Simulation summary

r²SCAN predicts that LaIr3 (R-3m) has a mean atomic volume of 18.5 A^3/atom. revPBE predicts that triclinic CuWO4 (P-1) (remark: it relaxed far from the starting structure) has a unit-cell parameter a of 5.199 Å, a b of 4.948 Å, a c of 6.552 Å, a unit-cell parameter α of 83.89 degrees, a unit cell parameter beta of 72.25 degrees and a unit-cell parameter γ of 81.66 degrees. Experimentally, CuWO4 (P-1) has a = 4.709, b = 5.845, c = 4.884 Å (triclinic cuproscheelite, powder x-ray diffraction, on the paper's own axes). r²SCAN gives ottemannite tin sesquisulfide an energy of cohesion of 3.54 eV/atom. HSE06 gives Ag2WO4 (Pnn2) (remark: without LO-TO splitting) a highest phonon wavenumber at q = 0 (without LO–TO splitting) of 923 cm⁻¹. In experiments on Ag2WO4 (Fd-3m), the highest zone-centre phonon is 912 cm⁻¹ (powder, micro-Raman). r²SCAN0 predicts that cobalt orthosilicate (Co₂SiO₄) (Pnma, No. 62) has a net spin moment of 0.21 μ_B/atom. rev-vdW-DF2 predicts that Ba₂GaSe₄ (P2₁/c, No. 14) has a heat of formation of -1.48 eV/atom. HSE06 gives V₂CAs MAX phase a net spin moment of 0.00 μ_B/atom. HSEsol gives zinc manganite (ZnMn₂O₄) (I4₁/amd, No. 141) (remark: without LO-TO splitting) a highest phonon wavenumber at q = 0 (without LO–TO splitting) of 709 cm⁻¹. In experiments on it, the highest zone-centre phonon is 679 cm⁻¹ (tetragonal spinel, ceramic, 300 K, micro-Raman scattering).